| Formula | Symmetry | System | Functional | Result | experiment |
|---|---|---|---|---|---|
| CHfNZr | Pm, #6 | - | PET-OMat-S (machine-learned potential) | softest optical mode frequency at q = 0 (negative if unstable) 92.05 cm^-1 | - |
| geikielite (magnesium titanate) | R-3, #148 | 2.5 GPa | r2SCAN meta-GGA | mean atomic volume 10 Å³ per atom | MgTiO3 (R-3) at ambient pressure: volume 10.26 Å³/atom (diffraction) |